Q: What does rev-vdW-DF2 give for monoclinic elemental selenium (#14) (-1.5% biaxial strain in the (001) plane)?
A: The average volume per atom is 29 Å^3/atom.
Experiment gives unstrained Se (P21/c) a volume of 28.47 Å³/atom (173 K, diffraction).